When GdBi (space group Fm-3m) is calculated with SOGGA, the magnetic moment is 3.49 μ_B/atom. We ran r²SCAN+SOC on the (111) cubic TaFr$_{2}$Cl$_{6}$ surface (space group #225) (12.0 Å thick film) and found that its specific surface energy is 0.09 J m-2. We ran MS-PBEl on the (101) tetragonal CoGe$_{2}$ surface (space group #140) (9.4 Å thick film) (remark: doubtful: it includes the strain energy of another functional's geometry) and found that its specific surface energy is 1.13 J m-2. We ran r²SCAN on a P dopant on an As site in trigonal Ti$_{3}$Zr$_{3}$SiAs$_{2}$ (space group #157) (substituted fraction x = 1/6) and found that its length of lattice vector a is 6.942 Å, its c is 3.768 Å, its avg. dopant–NN distance (9 neighbors) is 2.749 Å and its change in average atomic volume is -0.775 %. When OsHBr4Cl2 (space group P-1) is calculated with HSE06+D3, the average volume per atom is 28.5 Å3/atom. When Sb substituting for Ta in Ta2Pt3S2Se8 (space group P-1) (1 in 4) is calculated with HSE06+D3(BJ), the ΔE$_{sub}$ is 2.59 eV. We ran r²SCAN on tetragonal CrMo$_{4}$Ta$_{3}$ (space group #123) and found that its length of lattice vector a is 3.168 Å, its c is 12.69 Å, its mass density is 12.75 g/cm³, its mean NN distance is 2.725 Å and its separation of the closest pair of atoms is 2.669 Å. When Y substituting for W in monoclinic wolframite-type CuWO4 (space group P2/c) (1 in 4) is calculated with HSE (remark: not the ground state), the calculated HOMO-LUMO energy gap ΔE$_{HL}$ is 1.215 eV, the net μ$_{spin}$ per cell is 3 μ_B and the largest single-site spin moment (m$_{max}$) is 1.127 μ_B. When Mg3Zn8Ga (space group Cm) is calculated with GGA-PBEsol, the DOS within ~0.4 eV of E$_{F}$ is 0.284 states/eV per atom. We ran r²SCAN on the (110) tetragonal ZnPt$_{4}$Sc$_{5}$ surface (space group #123) (9.4 Å thick film) and found that its DOS within ~0.2 eV of E$_{F}$ is 0.611 states/eV per atom. We ran GGA-PBEsol on a neutral Si vacancy in V2MoSi (space group P42/mmc) (32-atom cell, from the pure elements) and found that its energy of formation is 5.42 eV. We ran HSE on the (0001) trigonal AuPt$_{2}$Te$_{3}$ surface (space group #164) (10.2 Å thick film) and found that its DOS within ~0.2 eV of E$_{F}$ is 0.226 states/eV per atom. We ran HSE on a Sb dopant on a Se site in tetragonal In$_{2}$CuAgSe$_{4}$ (space group #121) (substituted fraction x = 1/16) and found that its calculated HOMO-LUMO energy gap ΔE$_{HL}$ is 0.000 eV. When ZrPdAl5 (space group P4/mmm) is calculated with r²SCAN, the length of lattice vector a is 4.217 Å and the c is 6.741 Å. When the (10-10) hexagonal Zn$_{2}$Cu$_{7}$ surface (space group #189) (18.0 Å thick film) is calculated with HSE (remark: doubtful), the DOS within ~0.2 eV of E$_{F}$ is 0.230 states/eV per atom. We ran PET-OMat-S+D3(BJ) (machine-learned potential) on a neutral Se vacancy (site 2 of 6) in trigonal Sn$_{5}$S$_{4}$Se$_{6}$ (space group #156) (pure-element reservoirs, 45-atom supercell) and found that its energy of formation is 1.32 eV. When monoclinic Al$_{3}$In$_{3}$S$_{2}$Te$_{4}$ (space group #8) is calculated with r²SCAN, the calculated band gap is 1.63 eV. We ran BEEF-vdW on the (0001) rhombohedral Co$_{3}$Fe$_{4}$ surface (space group #166) (11.3 Å thick film) and found that its magnetic moment is 2.33 μ_B/atom. When rhombohedral GeBi$_{2}$Te$_{4}$ (space group #166) is calculated with optB88-vdW, the calculated maximum gap around the Fermi energy is 0.682 eV and the calculated HOMO-LUMO energy gap ΔE$_{HL}$ is 0.682 eV. Experimentally, it has a band gap of 0.2 eV. We ran TASK on BaCaPb (space group P4/nmm) and found that its calculated minimum direct energy gap is 1.097 eV. We ran HISS+SOC on VIr2Al8 (space group Immm) and found that its DOS within ~0.4 eV of E$_{F}$ is 0.120 states/eV per atom. When tetragonal Pd$_{4}$Pt$_{4}$Mg (space group #139) is calculated with vdW-DF2, the E$_{form}$ is -0.29 eV per atom. We ran MACE-MPA-0 (machine-learned potential) on a neutral Y-on-Al antisite defect in tetragonal AlY$_{2}$MgN (space group #123) (pure-element reservoirs, 30-atom supercell) and found that its energy of formation is 2.70 eV. We ran GGA-PBEsol on a (110) film of Ba2AuSb (about 12 Å thick (on the ordered crystal's own axes)) and found that its electron affinity is 2.62 eV.